DFT results

Within DFT (r2SCAN), hexagonal CuSrSi (space group P63/mmc) is found to have a ρ of 4.383 g/cm3, an average nearest-neighbor distance ⟨dNN⟩ of 2.682 angstrom, a lattice parameter along the a axis of 4.083 angstrom, a lattice parameter c of 9.407 angstrom and an average of the 3 shortest interatomic distances from the Si site of 2.357 angstrom.
Within DFT (r2SCAN), CsK2H6N3 (space group Cm) is found to have an electron effective mass m* of 0.44 m_e.
Within WC, tetragonal GaNb2 (space group I4/mmm) is found to have an E_f of -0.2 eV atom⁻¹.
In the lab, Ni3Ti (P63/mmc) shows a volume of 11.67 Å³/atom (diffraction). gamma′-Ni3Ti was studied in rSCAN, where its cell volume per atom equals 11 Å^3/atom.
CaCdF4 (space group P4/mmm) was studied in DFT (LDA), where its cell volume per atom equals 12 Å^3/atom.
Within DFT (PBEsol), tetragonal Au2TaScCa (space group I-4m2) is found to have an E_f of -0.2 eV atom⁻¹.
tetragonal PtCu2Ag (space group I-4m2) was studied in DFT (LDA), where its cell volume per atom equals 13 Å^3/atom.
FeTiF6 (space group P-1) was studied in DFT (PBEsol) (remark: not the ground state), where its magnetization M equals 0.0 μB/atom.
trigonal In2CF2 (space group P-3m1) was studied in HISS+SOC, where its cell volume per atom equals 13 Å^3/atom.
monoclinic AlZnCu4 (space group C2/m) was studied in DFT (PBEsol), where its minimum distance from Zn to its nearest neighbors equals 2.547 angstrom and its maximum distance from Zn to its first-shell neighbors equals 2.666 angstrom.
rhombohedral CdPb3S4 (space group R-3m) was studied in PET-MAD-S 1.6 (machine-learned potential), where its E_f equals -0.7 eV atom⁻¹.
Within DFT (r2SCAN), monoclinic Y2Ba2O5 (space group C2/m) is found to have an E_f of -3.4 eV atom⁻¹.